First-principles data

ordered ZrS1.5Se0.5, freestanding sheet / DFT (r2SCAN) / conduction-band effective mass: 0.45 m_0
MoNbS4 (P-6m2, No. 187), neutral antisite S on the Nb sublattice, biaxially strained by +3% in the (0001) plane, cell of 24 atoms / GFN1-xTB (tight binding) (remark: doubtful: it relaxed to a cell whose proportions differ from the given one's by over 8%) / mean density of states in a window of roughly ±0.4 eV centred on EF: 0.359 states/eV per atom
B1 InN / DFT (PBEsol) / volume: 12 Å³/atom [experimental value: InN (P63mc): volume 15.39 Å³/atom (diffraction)]
(010)-oriented VWO4 surface (Cmmm, No. 65), 13.7 Å thick / DFT (PBE) / total magnetic moment per atom: 0.4 Bohr magnetons per atom
TiWCr2C2 (P4mm) / RPBE / mean density of states in a window of roughly ±0.2 eV centred on EF: 0.604 states/eV per atom
ordered Ge0.5Si2.5N4 (Pm, No. 6), neutral N vacancy (site 1 of 8), periodic cell with 28 atoms / DFT (PBE) / total magnetization of the cell: 0.999 μB / highest spin magnetic moment among all atomic sites: 0.223 μB
TiMnSi2 (Pmn21), (100) surface, 5.6 Å film / DFT (PBEsol) / γ_surf: 2.1 J/m2
ReMoS2Se2 (P1, No. 1), neutral Se vacancy (site 4 of 4), periodic cell with 24 atoms / PBE+D3(BJ) (remark: doubtful: the cells may differ in a second way, such as a distortion that only some of them made, so their differences needn't come from the stated change) / mean radial shift ⟨Δr⟩ of the defect's first neighbours (negative if inward): -0.074 angstrom / maximum atomic displacement in the host lattice: 0.288 angstrom
(11-20)-oriented BiNbLi2O6 surface (R-3, No. 148), 10.4 Å thick / HSE03 / electron affinity: 6.0 eV
GeSb2Se4 (R3m, No. 160), substitutional Ti on the Sb site (site 1 of 2), 25% Ti-doped / rev-vdW-DF2 / calculated energy separation between the highest filled and lowest empty states: 0.000 eV
(010)-oriented SnRu2SeS2 surface (Pc, No. 7), 12.0 Å thick / DFT-LDA / work function Φ: 4.4 eV
FeTa (Pm-3m, No. 221) / DFT (PBEsol) / bulk modulus B0: 242 GPa
PtHfS4 (P2/m, No. 10), freestanding sheet, 2-layer-thick film / DFT-LDA (remark: doubtful: the cells may differ in a second way, such as a distortion that only some of them made, so their differences needn't come from the stated change) / electron affinity: 5.5 eV
defect stannite In2ZnSe4 (I-42m, No. 121) / DFT (r2SCAN) / cell parameter a: 5.809 angstrom / c-axis length: 11.44 angstrom / calculated density: 5.257 g/cm³ / ⟨dNN⟩: 2.510 angstrom / shortest nearest-neighbor distance: 2.471 angstrom [experimental value: a = 5.71, c = 11.449 Å (defect zincblende, MgIn2Te4 type); In2ZnSe4 (defect chalcopyrite, I-4): density 5.44 g/cm³]
(001)-oriented baddeleyite-type TiO2 surface, 9.9 Å thick / DFT (PBEsol) / electron affinity: 4.9 eV [experimental value: TiO2 (rutile, P42/mnm): electron affinity 4 eV (single crystal, vacuum-reduced n-type, derived using Au work function 4.9 eV, Au Schottky barrier height)]
WC-type NbN (P-6m2, No. 187) / rSCAN / mean density of states in a window of roughly ±0.4 eV centred on EF: 0.103 states/eV per atom